hybrid DFT (HSE06) gives Pb3F4Br2 in P-3m1 a heat of formation of -1.9 eV per atom. PET-OMat-S (machine-learned potential) gives In4Al3N2As5 in R3m a heat of formation of -0.1 eV per atom. DFT (r2SCAN) predicts that Heusler FeCo2Ge in #225 (biaxially strained by -1% in the (001) plane) has an electronic DOS in a window of about ±0.2 eV centered on the Fermi energy of 0.159 states/eV per atom, a ⟨vF⟩ of 9.573 10⁵ m/s, an electron spin polarization in an energy window around EF of 88.40 %, a largest local spin magnetic moment μ_spin of 3.099 μ_B, a strain energy of 1.903 meV atom⁻¹ and a mean in-plane stress σ∥ (positive = tensile) of -2.720 GPa. DFT (r2SCAN) predicts that Cs2CaMnF6 in P4/mmm has a net spin moment of 0.0 μB/atom. DFT (r2SCAN) predicts that Sc3RhGaAl2SnGe in #6 has an electronic DOS in a window of about ±0.4 eV centered on the Fermi energy of 0.337 states/eV per atom. PET-OMat-S (machine-learned potential) gives LaAgGa2Al in I-4m2 a bulk modulus K of 74 GPa. PET-OMat-S (machine-learned potential) gives Ag2Cu4Al in #160 a polycrystalline shear modulus in the Voigt-Reuss-Hill approximation of 31.52 GPa, a Young's modulus (Voigt–Reuss–Hill average) of 86.56 GPa, an elastic tensor component C11 of 163.6 GPa, an elastic tensor component C12 of 96.00 GPa, an elastic tensor component C13 of 79.79 GPa and an elastic tensor component C33 of 184.0 GPa. mBEEF gives VSe (vanadium monoselenide) in #63 a largest local spin magnetic moment μ_spin of 2.541 μ_B. DFT (r2SCAN) gives alpha-sodium monouranate (shear strain of +4.5% between the [010] and [100] directions) a static dielectric constant κ of 10. DFT-PBEsol gives AuGaO2 in P63/mmc (on the lattice of AgGaO2) an electronic DOS in a window of about ±0.2 eV centered on the Fermi energy of 0.095 states/eV per atom. HSE06+D3(BJ) gives TaW2S2Se4 in #156 (pressure: 4 GPa) an electronic DOS in a window of about ±0.2 eV centered on the Fermi energy of 0.222 states/eV per atom. CHGNet 0.3.0+D3(BJ) (machine-learned potential) predicts that K2SnAs2 in Ibam (-0.8% uniaxial strain along [010]) has a mean atomic volume of 31 Å3/atom. r2SCAN+D3(BJ) gives Al2Se3 (aluminum selenide) in #109 a mean atomic volume of 27 Å3/atom. When Al2Se3 (Cc) is measured, the volume is 24.63 Å³/atom (diffraction). SevenNet-l3i5 (machine-learned potential) predicts that GdAlH6 in R-3m has an elastic tensor component C44 of 27.48 GPa, a Poisson's ratio (Voigt–Reuss–Hill average) of 0.247, a longitudinal sound velocity vl (polycrystalline) of 5.193 km s⁻¹, a transverse wave speed cT in a polycrystalline solid of 3.010 km s⁻¹ and a Debye temperature derived from elastic moduli of 485.2 K. PBEsol+DMFT gives MoSe3 (molybdenum triselenide) in #63 a largest paramagnetic-state d-shell local moment at long times of 0.184 μ_B, a maximum instantaneous local moment of a d shell of 1.809 μ_B and a ratio of the quasiparticle effective mass to the band mass of 1.102. MACE-MPA-0 (machine-learned potential) gives FeNi6Zn in P4/mmm a bulk modulus K of 185 GPa. r2SCANh gives Be3Zn3S4Te2 in #156 (biaxially strained by -1.5% in the (0001) plane) a theoretical Eg of 2.4 eV. hybrid DFT (HSE06) predicts that Hf4Mn2Fe3Co3 in #12 (remark: doubtful: it includes the strain energy of another functional's geometry) has a heat of formation of 0.0 eV per atom. DFT (r2SCAN) predicts that Al5PAs2Sb2 in I-4m2 (on the lattice of Ga5PAs2Sb2) has a Debye temperature derived from elastic moduli of 372.5 K. DFT (LDA) predicts that CdTiN2 in #122 has a reciprocal of the direction-averaged inverse hole effective mass of 0.875 mₑ. PET-OMat-S (machine-learned potential) predicts that Pd2NiGa in P4/mmm has an elastic tensor component C44 of 78.00 GPa, a Poisson's ratio (Voigt–Reuss–Hill average) of 0.341, a longitudinal sound velocity vl (polycrystalline) of 4.840 km s⁻¹, a transverse wave speed cT in a polycrystalline solid of 2.379 km s⁻¹ and a Debye temperature derived from elastic moduli of 330.9 K. DFT (LDA) gives CoNi in #51 (pressure: 5 GPa) an electronic DOS in a window of about ±0.2 eV centered on the Fermi energy of 1.044 states/eV per atom, a ⟨vF⟩ of 2.608 10⁵ m/s, an electron spin polarization in an energy window around EF of -71.34 %, a largest local spin magnetic moment μ_spin of 1.635 μ_B and an orbital magnetic moment of the most magnetic element of 0.070 μ_B. Experiment gives CoNi (alloy, Fm-3m) at ambient pressure an ordered moment of 1.8 μB (for Co, neutron diffuse scattering). WC gives CrB-type NbB in Cmcm a mean atomic volume of 11 Å3/atom. In the lab, NbB (Cmcm) shows a volume of 11.39 Å³/atom (diffraction). MACE-MPA-0 (machine-learned potential) gives NaPbMnH6 in #216 a polycrystalline shear modulus in the Voigt-Reuss-Hill approximation of 17.14 GPa, a Young's modulus (Voigt–Reuss–Hill average) of 43.60 GPa, an elastic tensor component C11 of 56.01 GPa, an elastic tensor component C12 of 19.75 GPa, an elastic tensor component C44 of 16.52 GPa and a Poisson's ratio (Voigt–Reuss–Hill average) of 0.272.